First-principles data

KNiF4 [P2_1/c] by r2SCAN+rVV10 -> net magnetic moment μ 0.17 μ_B/atom
NaHfMnH6 [F-43m] by PBE -> enthalpy of formation -0.28 eV per atom
BiMnOsO6 [P312] by r2SCAN+U -> largest local moment 2.58 μ_B, saturation magnetisation μ_0M_s 0.00 T, FM stabilisation energy against the most favourable competing order -36 meV per magnetic atom
hexagonal K2GeF6 [P6_3mc] by HSEsol -> theoretical energy gap 8.86 eV
TaOsP [Pnma] by PBE -> net magnetic moment μ 0.00 μ_B/atom
BaCu2SnSe4 [Ama2] by DD-r2SCANH with spin-orbit coupling -> theoretical energy gap 1.51 eV [observed: band gap 1.72 eV (powder)]
Ta3Ru5B2 [P4/mbm] by r²SCAN -> net magnetic moment μ 0.00 μ_B/atom
La2Y2Sc2O9 [C2/m] by PBE -> volume per atom 14.1 Å^3/atom